1. monoclinic HfO2 in P21/c: PW91 (remark: doubtful: it includes the strain energy of another functional's geometry) formation energy -3.5 eV/atom; vs lab value: formation enthalpy = -1145 kJ/mol (298 K, Barin thermochemical tables)
2. tetragonal ScSi₂NbO₈ in No. 119: r2SCAN (remark: doubtful: it includes the strain energy of another functional's geometry) formation energy -3.2 eV/atom
3. InGaAlAs3 in Cm: PBE formation energy -0.3 eV/atom
4. SnSi3O8 in P2/m: RPBE (remark: doubtful: it includes the strain energy of another functional's geometry) formation energy -2.0 eV/atom
5. VPt₂Se₆, ultrathin sheet: r2SCAN (remark: doubtful: it includes the strain energy of another functional's geometry) formation energy -0.5 eV/atom
6. tetragonal SrHfSb₂Te₂ in No. 99: PBEsol formation energy -0.8 eV/atom
7. tetragonal zirconium diselenide in No. 137: LDA formation energy -1.1 eV/atom
8. NbWO5 in I4mm: r2SCAN (remark: doubtful: it includes the strain energy of another functional's geometry) formation energy -2.4 eV/atom
9. cubic Ag₆AsPO₈ in No. 195: vdW-DF formation energy -1.0 eV/atom
10. monoclinic ZrTiSiGe in No. 6: PET-OMAD-S (machine-learned potential) formation energy -0.6 eV/atom
11. TlPbI2Br in P4/mmm: PBEsol formation energy -0.7 eV/atom
12. Hg2Sn2S3Te in Pmmm: PBEsol (remark: doubtful: it includes the strain energy of another functional's geometry) formation energy -0.2 eV/atom
13. CoAl in Cm: r2SCAN (remark: doubtful: it includes the strain energy of another functional's geometry) formation energy -0.3 eV/atom; vs lab value: CoAl (Pm-3m): formation enthalpy = -110 kJ/mol
14. trigonal W₂Ta₂Se₃Te₅ in No. 156: LDA (remark: doubtful: it includes the strain energy of another functional's geometry) formation energy -0.4 eV/atom
15. NiBe in Pm-3m: SevenNet-0 (machine-learned potential) formation energy -0.5 eV/atom
16. rhombohedral GeSc₂Te₄ in No. 160: PET-MAD-S 1.6 (machine-learned potential) (remark: doubtful: it includes the strain energy of another functional's geometry) formation energy -1.0 eV/atom
17. hexagonal LiTaF₃ in No. 194: r2SCAN formation energy -2.0 eV/atom
18. orthorhombic HfZr₃O₈ in No. 38: PBE (remark: doubtful: it includes the strain energy of another functional's geometry) formation energy -3.6 eV/atom
19. tetragonal Hf₂Zr₃CN₄ in No. 107: PBE formation energy -1.6 eV/atom
20. YSc3Al3N7 in I4mm: PBEsol (remark: doubtful: it includes the strain energy of another functional's geometry) formation energy -1.8 eV/atom
21. orthorhombic Nb₃CrO₈ in No. 71: LDA (remark: doubtful: it includes the strain energy of another functional's geometry) formation energy -3.0 eV/atom
22. orthorhombic ZrHfSiGe in No. 25: revTPSS (remark: doubtful: it includes the strain energy of another functional's geometry) formation energy -0.6 eV/atom
23. Co4NiSn10 in I4/mmm: SevenNet-l3i5 (machine-learned potential) formation energy -0.1 eV/atom
24. defect chalcopyrite zinc indium telluride: PBEsol formation energy -0.3 eV/atom
25. PbSi2C2Sn in P3m1: MS2 (remark: doubtful: it includes the strain energy of another functional's geometry) formation energy 0.1 eV/atom
26. CuInO2 in P4mm: LDA formation energy -0.9 eV/atom
27. monoclinic HfTi₂MoSi₈ in No. 6: r2SCAN formation energy -0.4 eV/atom
28. tetragonal LuYAl₂O₆ in No. 123: MACE-MPA-0 (machine-learned potential) formation energy -3.3 eV/atom
29. Al3PAs2 in P3m1: PBEsol formation energy -0.5 eV/atom
30. spinel AlV₂O₄ in No. 227, starting from the Imma phase: r2SCAN+rVV10 (remark: not the ground state; doubtful: the cell's symmetry or starting geometry may have kept it from a lower structure) formation energy -2.9 eV/atom
31. monoclinic Y₃Sc₄N₇ in No. 8: LAK (remark: doubtful: it includes the strain energy of another functional's geometry) formation energy -2.0 eV/atom
32. chalcopyrite MgSiN2 in I-42d: SevenNet-0+D3(BJ) (machine-learned potential) formation energy -1.3 eV/atom